Simulation summary

Pd2PtCd2O8 (No. 12) by MACE-MPA-0 (machine-learned potential) => V/N 13 Å³/atom
Ca2GeO4 (No. 139), under 16 GPa pressure by PET-MAD-S 1.6 (machine-learned potential) => V/N 11 Å³/atom [observed: Ca2GeO4 (Pnma) at ambient pressure: volume = 14.46 Å³/atom (295 K, diffraction)]
Ti4IrNiAl6 (Imm2) by PBEsol => V/N 15 Å³/atom
FeP3O7 (No. 20) by AM05 (remark: not the ground state; doubtful) => V/N 10 Å³/atom
ZrV2C2 (R-3m) by PBEsol => V/N 12 Å³/atom
CrSi (P213), +3% biaxial strain in the (111) plane by PBEsol => V/N 12 Å³/atom [observed: unstrained CrSi (P213): volume = 12.33 Å³/atom (diffraction)]
Nb7Ru (No. 229), uniaxial [001] strain of +1.5% by MACE-MPA-0 (machine-learned potential) => V/N 18 Å³/atom
NaHg (Cmcm), at 1 GPa by PBEsol => V/N 23 Å³/atom [observed: NaHg (Cmcm) at ambient pressure: volume = 25.26 Å³/atom (diffraction)]
Ir2Ni (No. 164), +0.75% isotropic strain within the (11-20) plane by r2SCAN => V/N 13 Å³/atom
MgScAlTe4 (No. 82), uniaxial [110] strain of +1% by PBEsol => V/N 33 Å³/atom
trigonal BaSi2 (P-3m1), +1.5% biaxial strain in the (11-20) plane by PBEsol => V/N 25 Å³/atom [observed: unstrained BaSi2 (P-3m1): volume = 25.20 Å³/atom (diffraction)]
Co2Ag3Al3 (No. 123), under 2.5 GPa pressure by PBEsol => V/N 14 Å³/atom
Nb2PtPd3 (No. 25) by PET-OMAD-S (machine-learned potential) => V/N 15 Å³/atom
LiZr3O6 (No. 8) by PBEsol => V/N 12 Å³/atom
anti-rutile Ti2N by LDA => V/N 12 Å³/atom [observed: volume = 12.37 Å³/atom (diffraction)]
ScCa2TaO6 (No. 225) by TPSS => V/N 13 Å³/atom
W3S2Se2Te2 (No. 156), -1% isotropic strain within the (0001) plane by rev-vdW-DF2 => V/N 21 Å³/atom
Pt6In (No. 148) by PBEsol => V/N 16 Å³/atom
FeCoAl2 (No. 123), P4/mmm-type order, 67% pairs of dissimilar atoms by MACE-MPA-0 (machine-learned potential) => V/N 12 Å³/atom
URh2Si2 (No. 69), +2.25% isotropic strain within the (110) plane by PBEsol => V/N 16 Å³/atom [observed: unstrained URh2Si2 (I4/mmm): volume = 16.10 Å³/atom (diffraction)]
CaAl2SiO6 (No. 9) by r2SCAN => V/N 11 Å³/atom
Ru9Co (P-6m2) by SevenNet-0 (machine-learned potential) => V/N 14 Å³/atom
Ti6Al2O (No. 164), under 6 GPa pressure by PBEsol => V/N 14 Å³/atom
Ni3AgCuGa3 (No. 25) by PBEsol => V/N 13 Å³/atom
C26H16 (No. 2), under 0.5 GPa pressure by LDA => V/N 8 Å³/atom [observed: C26H16 (P-1) at ambient pressure: volume = 9.28 Å³/atom (123 K, diffraction)]
C12H30I4N2 (No. 12), under 3 GPa pressure by WC => V/N 9 Å³/atom [observed: C12H30I4N2 (C2/m) at ambient pressure: volume = 11.72 Å³/atom (295 K, diffraction)]
Sc4Fe (I4/m), -1.5% uniaxial strain along [001] by r2SCAN => V/N 21 Å³/atom
YZr2Rh4Zn (No. 166) by MACE-MPA-0 (machine-learned potential) => V/N 17 Å³/atom
HfTeSe4 (No. 10) by rVV10 => V/N 27 Å³/atom
Pd4Ni3Sn2 (No. 12) by PBEsol => V/N 14 Å³/atom
K2TlInSb2 (No. 8) by mBEEF => V/N 37 Å³/atom
α-PbO2 (Pbcn) by PET-OMAD-S (machine-learned potential) => V/N 14 Å³/atom [observed: volume = 13.49 Å³/atom (diffraction)]